Sb₄Se₅S (10-1) surface (P2₁/m, monoclinic) / r2SCAN+rVV10 / surface formation energy: 0.26 J/m^2
Mg₂SeS (R-3m, rhombohedral) / r2SCAN+rVV10 / heat of formation: -1.55 eV/atom
RaSiI (I-4, tetragonal) / r²SCAN / V/N: 45.5 A^3/atom
infinite-layer LaNiO₂ / r²SCAN / daylight transmittance at a film thickness of 10 nm: 66 % / LSPR quality factor −ε′/ε″ (λ = 633 nm): 0.00 / spectral reflectance at 633 nm: 23 % / difference in %R between polarizations (λ = 633 nm): 2 points / a* minus b* in the CIE L*a*b* colour space: 10
Li₂Zn₃SnN₄ (I-42m, tetragonal) / HSE06 / V/N: 11.2 A^3/atom
Na₂PtAl₃O₆ (R-3m, rhombohedral) / r2SCAN, from the optical spectrum / plasma frequency ωp of the free electrons: 2.85 eV
Ca₂Th₄P₅ (P-3m1, trigonal) / GGA-PBEsol / heat of formation: -1.38 eV/atom
Ag3Ge2Si3P6 (I-43m), (110) surface / r²SCAN (remark: may be polar) / surface formation energy: 1.01 J/m^2
Ca₂Ti₃O₈ (C2/m, monoclinic) / PBE0, of the electrons alone, at long wavelengths / birefringence: 0.273 / refraction index: 2.013
barium pyrocarbonate (BaC₂O₅) (Pc, monoclinic) / HSE06, of the electrons alone, at long wavelengths / birefringence: 0.189 / refraction index: 1.558
BeS (Cmc21) / HSE06 / calculated band gap: 4.32 eV [lab value: BeS (F-43m): band gap = 5.5 eV]
Ta₂Ir₂InSb (I-42d, tetragonal) / r²SCAN / G-modulus: 80 GPa / Young's modulus: 211 GPa
Mg₃NiO₄ (P4/mmm, tetragonal), temperature: 300, grain: 20 / Boltzmann equation in PET-OMat, on a structure that the potential relaxed and DFT didn't / direction-averaged κL for 20 nm grains at 300 K from the phonon BTE with an MLIP: 8.77 W/mK
MgZr₂N₃ (I4₁/amd, tetragonal) / r²SCAN / heat of formation: -1.74 eV/atom
FeCoSi₄ (Cmce, orthorhombic) / r²SCAN / ρ: 5.03 g cm⁻³ / energy above the lowest-energy combination of other phases: 63 meV per atom / cohesive energy per atom: 4.96 eV/atom / density of states at the Fermi level: 0.21 per eV per atom
germanium nitride (Ge₃N₄) (P31c, trigonal), (0001)-oriented surface / r²SCAN / surface formation energy: 2.11 J/m^2
PbSn5O12 (Cmmm), wavelength: 355, thickness: 2000, diameter: 50, bias: 3, gap: HSE06, bands: semilocal / AMSET (on r2SCAN's bands) / photodiode electron mobility μn: 295.3 cm2/V·s / photodiode hole mobility μh: 12.7 cm2/V·s
GeSiB₅ (201) surface (C2, monoclinic) / r2SCAN+rVV10 / surface formation energy: 2.43 J/m^2
YCdSbTe (P3m1, trigonal), temperature: 900, bands: hse06, carriers: holes, doping: 19 / AMSET without the carriers' screening of phonons (r2SCAN's bands fitted to HSE06's, with spin-orbit coupling) / AMSET-predicted Seebeck coefficient α at nh = 10¹⁹ cm⁻³ and T = 900 K: 347 uV/K / (S²σ)_max for hole doping (AMSET, T = 900 K): 16.0 μW/(cm K²) / (S²σ)_max for hole doping along the highest-PF axis (AMSET, T = 900 K): 17.4 μW/(cm K²) / AMSET peak σS² along the most favorable axis divided by σS² along the least favorable axis at equal p-type doping and 900 K: 1.3 / maximum p-type thermoelectric figure of merit at 900 K (assumed κL): 0.73
Zn₂GaAl₃ (Cmcm, orthorhombic) / r²SCAN / mean imaginary relative permittivity ε″ due to interband transitions in the 800–2500 nm range: 146.5 / volume-normalized absorption cross-section of a small spherical particle in water, averaged over λ = 700–1350 nm: 0.6 μm² per μm³ / volume-normalized absorption cross-section of a small spherical particle in water, averaged over λ = 400–700 nm: 2.1 μm² per μm³
LiCu₂Mn₆Te₉ (Imm2, orthorhombic), double counting: fixed, bands: r2scan, kelvin: 600, wavelength: 5000 / r2SCAN+DMFT at 600 K with no U on the anions and a fixed double counting / paramagnetic gap from the DMFT optics calculation: 0.0 eV / DMFT-calculated reflectivity R at λ = 5000 nm: 75 % / absorption coefficient at a wavelength of 5000 nm from dynamical mean-field theory: 16.5 per μm / conductivity spectral weight from 0 to 0.5 eV in DMFT, normalised to its band-theory value: 69 % / solar absorptance αs of a planar surface (DMFT): 66 % / light transmittance τv (metal film, thickness 10 nm, DMFT): 53 %
Ca₂Ni₉Al₈ (R-3m, rhombohedral) / r²SCAN / net magnetic moment μ: 0.00 μ_B/atom
tungsten trioxide (WO₃) (Pbcm, orthorhombic) / HSE06 / net magnetic moment μ: 0.00 μ_B/atom
TiAlB₄ (P6/mmm, hexagonal) / r²SCAN / heat of formation: -0.56 eV/atom
NiAs-type magnesium sulfide / G0W0@r2SCAN / calculated minimum direct band gap (G0W0+SOC): 5.54 eV / calculated minimum direct gap minus fundamental gap from G0W0 with spin-orbit coupling: 0.12 eV
NiRu(BO₃)₂ (R-3, rhombohedral), temperature: 300 / r2SCAN+U / 4-phonon to total scattering rate ratio τ_4ph⁻¹/τ_tot⁻¹ for heat-carrying modes (phonon BTE, r2SCAN+U, 300 K): 3.2 % / mean free path at which the normalized cumulative κph reaches 0.5 at 300 K in r²SCAN+U BTE calculations: 46.1 nm / Δκ_lat/κ_lat on full isotopic enrichment of every element (r2SCAN+U, 300 K): 2.7 %
aluminum antimonate (AlSbO₄) (Cmmm, orthorhombic) / r2SCAN, quasi-harmonic to first order / r2SCAN-calculated average linear thermal expansivity at T = 300 K: 4.5 ppm/K / linear thermal expansivity α averaged from 300 K to 1000 K using the r2SCAN meta-GGA: 6.2 ppm/K / mode-averaged Grüneisen parameter at 300 K calculated with the r²SCAN functional: 1.05 / (∂P/∂T)_V at 300 K (r2SCAN): 2.88 MPa/K
SrCa₃Sb₄ (P-62m, hexagonal) / r²SCAN / net magnetic moment μ: 0.00 μ_B/atom
strontium metaborate (SrB₂O₄) (Pbca, orthorhombic) / r2SCAN, of the electrons alone, at long wavelengths / birefringence: 0.134 / refraction index: 1.626 [lab value: SrB2O4 (Pbcn): refractive index = 1.65 (powder, at 589 nm, middle principal value, grain immersion)]
LaSn₃NbW₃O₁₆ (P1, triclinic) / r2SCAN with independent particles and HSE06's gap, at long wavelengths / static birefringence Δn (IPA): 0.096 / static refractive index in the independent-particle approximation: 2.16
NiBe6 (R-3) / r²SCAN / G-modulus: 63 GPa / Young's modulus: 164 GPa
AgBi₃ (10-14) surface (R-3m, rhombohedral) / r2SCAN+rVV10 / work function: 4.17 eV